First-principles data

magnesium metasilicate (R32), pressure: 4 GPa / rigid-ion Morse (force field) / V/N: 9 Å³ per atom; vs experimental value: MgSiO3 (Pbca) at ambient pressure: volume = 10.39 Å³/atom (diffraction)
CaZnAl (F-43m) / HSE12 / V/N: 24 Å³ per atom
Ca3SbBr3 (Pm-3m) / r²SCAN / V/N: 32 Å³ per atom
TiIrRhCu (F-43m) / HSE12s / V/N: 14 Å³ per atom
Ta2RhAl3 (P63/mmc) / HSE06 / V/N: 15 Å³ per atom
ordered ReS1.5Se0.5 (Pm) / rVV10 / V/N: 19 Å³ per atom
WMo8 (I4/mmm), +3.6% biaxial strain in the (100) plane / HSE06 / V/N: 16 Å³ per atom
MgCdZnSe3 (Cm) / GGA-PBEsol / V/N: 26 Å³ per atom